zinc-blende BN, ε_biax = +3% in the (110) plane, all other strains zero; HSE06@PBE; computed minimum direct band gap: 9.791 eV [experimental value: BN (hexagonal layered, P63/mmc): smallest direct gap 6.36 eV (film, 300 K, photocurrent excitation spectroscopy)]
HfPdSi (F4̄3m, No. 216); AM05; computed minimum direct band gap: 1.481 eV